Computed values

formula  symmetry  case  measured  method  remark  result
rhombohedral ordered Cd0.5Zn0.5SiO3  R3, rhombohedral  -  -  GGA-PBE  -  electron effective mass m* 0.32 m_e
tetragonal ordered Li3OCl0.5Br0.5  P4/mmm, tetragonal  -  -  DFT-LDA  -  bulk modulus B 61 GPa
RuCo  R-3m  -  -  GGA-PBEsol  not the ground state  DOS within ~0.2 eV of EF 1.394 states/eV per atom; mean magnitude of the group velocity on the Fermi surface 4.039 10⁵ m/s
tetragonal SrHfO3  I4/mcm  -2.4% biaxial strain in the (001) plane  -  GGA-PBE  -  electron effective mass m* 0.68 m_e
hexagonal epsilon-niobium(III) nitride  -  -  -  RPBE  -  DOS within ~0.2 eV of EF 0.642 states/eV per atom
rocksalt germanium(II) sulfide  -  -  -  PW91  -  speed of sound (longitudinal, polycrystalline) 5.479 km/s; polycrystalline shear wave velocity 3.349 km/s; elastic-constant Debye temperature TD 404.7 K
rutile-type zirconium oxide  -  -  ZrO2 (monoclinic, P21/c): smallest direct gap = 5.3 eV (electron energy loss spectroscopy)  LAK  -  calculated lowest direct bandgap 4.216 eV
AgMn3O2F6  P21/c  -  -  r²SCAN  -  magnetic moment per atom 1.00 μB per atom
pyrite-type tin(IV) oxide  -  -  SnO2 (P42/mnm): volume = 11.92 Å³/atom (diffraction)  rigid-ion Morse (force field)  -  volume per atom 11.1 A^3/atom
orthorhombic Al6Fe2Mn4Ho  Immm, orthorhombic  -  -  GGA-PBE  -  unit-cell parameter a 5.039 angstrom; length of lattice vector b 8.548 angstrom; c 8.661 angstrom
hexagonal lanthanum(III) oxide  -  +1% strain applied along the [0001] axis  unstrained La2O3 (Ia-3): volume = 18.62 Å³/atom (diffraction)  PET-OMat-S+D3(BJ) (machine-learned potential)  -  volume per atom 16.3 A^3/atom
vacancy-ordered double perovskite potassium hexachlorotitanate(IV)  -  -  -  GW (G0W0 from PBE)  -  calculated lowest direct bandgap 4.635 eV
TaReTe4  P-3m1  at 6 GPa  -  rev-vdW-DF2  -  DOS within ~0.4 eV of EF 0.776 states/eV per atom
rhombohedral ZnSnO2  R-3m, rhombohedral  under an applied pressure of 12 GPa  -  DFT-LDA  -  volume per atom 11.4 A^3/atom
orthorhombic TaTi  Cmmm, orthorhombic  +0.5% equibiaxial strain in (010)  -  EAM (force field)  -  volume per atom 18.0 A^3/atom
rock-salt HfN  Fm-3m  -1.5% biaxial strain in the (001) plane, other dimensions held  -  GGA-PBEsol  -  average nearest-neighbor distance 2.211 angstrom; smallest first-neighbour distance of nitrogen 2.211 angstrom; maximum first-shell bond length around nitrogen 2.245 angstrom